CHfK4S6 (Imm2) | DFT-PBEsol | atomic volume: 28.1 Å^3/atom
magnesium titanium tin oxide (Mg2TiSn3O10) (Cm) | rigid-ion Morse (force field) | atomic volume: 12.6 Å^3/atom
rock-salt yttrium monobismuthide | DFT-r2SCAN | atomic volume: 31.6 Å^3/atom
InGaAl2O6 (R3) | DFT-PBEsol | atomic volume: 9.8 Å^3/atom
AlIn3 (Pm-3m) | DFT (LDA) | atomic volume: 22.7 Å^3/atom
B1 barium monosulfide | PET-OMat-S (machine-learned potential) | atomic volume: 33.7 Å^3/atom [experiment: volume = 32.58 Å³/atom (diffraction)]
SnGeSb2Se2Te3 (Cm) | MACE-MPA-0 (machine-learned potential) | atomic volume: 31.9 Å^3/atom
scandium indium gallium nitride (Sc6In2GaN9) (P-31m) | PET-OMat-S+D3(BJ) (machine-learned potential) | atomic volume: 11.4 Å^3/atom
PtPb4 intermetallic (Ccce) | DFT-PBEsol | atomic volume: 27.0 Å^3/atom [experiment: PtPb4 (P4/nbm): volume = 26.55 Å³/atom (diffraction)]
tin germanide (SnGe) (Pmna) | PET-MAD-S 1.6 (machine-learned potential) | atomic volume: 28.9 Å^3/atom
LiPt (P-6m2) | DFT (LDA) | atomic volume: 13.1 Å^3/atom [experiment: volume = 13.62 Å³/atom (diffraction)]
GeN8SiSn2Zn4 (P1) | PBE+D3(BJ) | atomic volume: 12.3 Å^3/atom
SSe5 (C2) | PBE+D3(BJ) | atomic volume: 24.2 Å^3/atom
Zr2N2O (Pnma) | PET-MAD-S 1.6 (machine-learned potential) | atomic volume: 11.2 Å^3/atom
alpha-dibismuth triselenide | r2SCAN+D3(BJ) | atomic volume: 29.0 Å^3/atom [experiment: volume = 28.38 Å³/atom (diffraction)]
Ge2PbSi (R3m) | DFT-PBEsol | atomic volume: 26.0 Å^3/atom
Ag2In2Se3Te (Fmm2) | DFT-PBEsol | atomic volume: 28.6 Å^3/atom
MnCo2Ni intermetallic (Pmm2) | SevenNet-0 (machine-learned potential) | atomic volume: 10.9 Å^3/atom
zinc-blende InSb (F-43m) | MACE-MPA-0 (machine-learned potential) | atomic volume: 36.1 Å^3/atom [experiment: volume = 34.12 Å³/atom (diffraction)]
Mo2WSn6 intermetallic (C222) | PET-OMAD-S (machine-learned potential) | atomic volume: 19.1 Å^3/atom
GeO2 (germanium(IV) oxide) (P6422) | rigid-ion Morse (force field) | atomic volume: 17.1 Å^3/atom [experiment: GeO2 (P42/mnm): volume = 9.23 Å³/atom (diffraction)]
GaInSeTe (Pm) | r2SCAN+D4 | atomic volume: 30.1 Å^3/atom
CGeMgS (Pmm2) | PBE+D3 | atomic volume: 16.9 Å^3/atom
tantalum niobium tungsten oxide (TaNbW2O8) (Cmm2) | SevenNet-l3i5 (machine-learned potential) (remark: doubtful: it relaxed to a cell whose proportions differ from the given one's by over 8%) | atomic volume: 12.6 Å^3/atom
Mn2V2O7 (manganese(II) pyrovanadate) (C2/m) | DFT (LDA) | atomic volume: 11.5 Å^3/atom [experiment: volume = 12.85 Å³/atom (diffraction)]
Fe2SSe (P4mm) | rev-vdW-DF2 | atomic volume: 17.0 Å^3/atom
O7PSc3 (R3m) | DFT (LDA) | atomic volume: 12.7 Å^3/atom
hexagonal Pd2Ge (P-62m) | DFT (LDA) | atomic volume: 14.4 Å^3/atom
cubic strontium tin oxide (Pm-3m) | DFT (LDA) | atomic volume: 13.1 Å^3/atom [experiment: SrSnO3 (Pnma): volume = 13.07 Å³/atom (diffraction)]
Al2NP (P3m1) | BLYP | atomic volume: 16.1 Å^3/atom
cesium sodium potassium chloride (CsNaK2Cl4) (Amm2) | PET-MAD-S 1.6 (machine-learned potential) | atomic volume: 32.9 Å^3/atom
copper bismuth oxide (CuBiO3) (R-3c) | DFT-PBE | atomic volume: 13.7 Å^3/atom